Computed values

At the B3LYP level, In8Si7O24(AsO4) [Cm] shows a cell volume per atom of 12.5 A^3/atom. At the r2SCAN+U level, BiCu2O4 (bismuth copper oxide) [I4_1/a] shows a cell volume per atom of 11.6 A^3/atom. At the r2SCAN level, HfTi3As2 (hafnium titanium arsenide) [I4mm] shows a cell volume per atom of 16.6 A^3/atom. According to r2SCAN, Fe2Co3Si (iron cobalt silicide) [P-3m1] has a cell volume per atom of 11.1 A^3/atom. According to r2SCAN, the La-Sc-Cu compound LaSc2Cu9 [R-3m] has a cell volume per atom of 15.1 A^3/atom. According to r2SCAN, Ti3Cl (titanium chloride) [Cmcm] (no spin) has a cell volume per atom of 15.2 A^3/atom. According to HSE06, ZrTaO4 (zirconium tantalum oxide) [P2_1/c] has a cell volume per atom of 12.2 A^3/atom. According to HSE06, lithium carbide [Immm] has a cell volume per atom of 11.6 A^3/atom. Experimentally, Li2C2 (Immm) has a volume of 11.99 Å³/atom (diffraction). At the r2SCAN level, Sc2RuHg [P4/mmm] shows a cell volume per atom of 18.9 A^3/atom. According to r2SCAN+rVV10, ZnBe3Te4 [P-43m] has a cell volume per atom of 23.9 A^3/atom. According to r2SCAN, the Zr-Fe-Al compound ZrFeAl [Imma] has a cell volume per atom of 16.2 A^3/atom. At the r2SCAN level, InGa2AlO6 [C2/c] shows a cell volume per atom of 11.0 A^3/atom. According to r2SCAN+U, LiBa4CuO4(CO3)2 [I-42m] has a cell volume per atom of 14.1 A^3/atom. At the HSE06 level, chalcopyrite lithium indium selenide [I-42d] shows a cell volume per atom of 26.3 A^3/atom. According to PBE0, BeTi8Sn7F48 (beryllium titanium tin fluoride) [Fm-3m] has a cell volume per atom of 18.4 A^3/atom. According to r2SCAN, Sc5SbSe4 [R-3m] has a cell volume per atom of 21.3 A^3/atom. According to r2SCAN, Sr2LaO3 (strontium lanthanum oxide) [Immm] has a cell volume per atom of 17.1 A^3/atom. According to r2SCAN+U, Ba3Ru2O9 [R-3m] has a cell volume per atom of 13.8 A^3/atom. According to r2SCAN, ZrTa2N (zirconium tantalum nitride) [P4/nmm] has a cell volume per atom of 15.2 A^3/atom. According to r2SCAN, the Ca-Au-Zn compound Ca2Au9Zn3 [C222] has a cell volume per atom of 18.6 A^3/atom. At the r2SCAN+D4 level, hafnium monochloride [R-3m] shows a cell volume per atom of 22.1 A^3/atom. At the r2SCAN+rVV10 level, ZnRhB4C16N16 [C2/m] shows a cell volume per atom of 14.8 A^3/atom. At the optB86b-vdW level, zinc-blende gallium arsenide shows a cell volume per atom of 23.2 A^3/atom. In experiments on it, the volume is 22.59 Å³/atom (diffraction). According to r2SCAN, Zr4Zn2S (zirconium zinc sulfide) [C2/m] has a cell volume per atom of 19.4 A^3/atom. According to r2SCAN, Zr3Si [P42/n] has a cell volume per atom of 20.7 A^3/atom. According to r2SCAN, tetragonal potassium azide [I4/mcm] has a cell volume per atom of 16.3 A^3/atom. As measured, it has a volume of 16.62 Å³/atom (diffraction). According to r2SCAN, the Zr-Ni compound Zr2Ni3 [Cmcm] has a cell volume per atom of 15.0 A^3/atom. According to r2SCAN, zircon-type thulium vanadate has a cell volume per atom of 12.8 A^3/atom. In the lab, it shows a volume of 12.66 Å³/atom (diffraction). At the r2SCAN level, BaAuO2 [C2/m] shows a cell volume per atom of 18.1 A^3/atom. At the r2SCAN level, the Zr-Mn-Cu compound Zr8MnCu [P-3m1] shows a cell volume per atom of 22.0 A^3/atom. According to r2SCAN, Tb2Ni12Ge7 (terbium nickel germanide) [P-6] has a cell volume per atom of 13.5 A^3/atom. According to r2SCAN+rVV10, HgIn4Se3 (mercury indium selenide) [Pmn2_1] has a cell volume per atom of 32.2 A^3/atom.